When NiCoPd6 in P4/mmm is calculated with r2SCAN, the density of states within about 0.4 eV of the Fermi energy is 1.132 states/eV per atom, the spin polarization near the Fermi level is -54.42 % and the largest atomic spin magnetic moment is 2.236 μ_B.

When the (100) surface of ScCu2PS2 in I4/mmm (3.7 Å film) is calculated with PBEsol, the electron work function is 5.80 eV.

When 4H-silver is calculated with SCC-DFTB (tight binding), the atomic volume is 19.3 Å3/atom. Experiment gives it a volume of 18.04 Å³/atom (diffraction).

When an atomically thin sheet of thorium tritelluride in P2₁/m (2 ML) is calculated with HSE06, the calculated bandgap is 1.26 eV.

When Ga substituting for Al in Ti2RuAl in P4/mmm (12.5% Ga) is calculated with PBEsol, the average of the 14 shortest interatomic distances from the doping site is 2.856 Å and the volume change per atom is -0.151 %.

We ran GFN1-xTB (tight binding) on Al6GaBP8 in F-43m and found that its G_Hill is 37.38 GPa, its Hill-averaged Young's modulus is 96.47 GPa, its highest Γ-point phonon frequency of the simulation cell is 426.3 cm⁻¹, its ΔH_mix relative to Al₃GaP₄ (P-43m) and Al₃BP₄ (P-43m) is 19.93 meV per atom, its ν_H is 0.290 and its empirical Vickers hardness estimate is 5.645 GPa.

We ran PBEsol on Ge₂Pd₃PtSi₂ in Pm (remark: doubtful: it includes the strain energy of another functional's geometry) and found that its ΔH_mix relative to Pt₂GeSi (Pmc21) and Pd₂GeSi (Pmc21) is -11.77 meV per atom.

When v_Hf× (next to 4 I and 4 Si) in Hf₂IPSi₂ in P4mm (24-atom supercell) is calculated with PBE, the density of states within about 0.4 eV of the Fermi energy is 0.319 states/eV per atom.